In the lab, MgCl2·2H2O (C2/m) shows a volume of 12.65 Å³/atom (298 K, diffraction). MgCl₂·2H₂O (C2/m, no. 12) was studied in r2SCAN+D3, where its volume equals 12 Å³ per atom.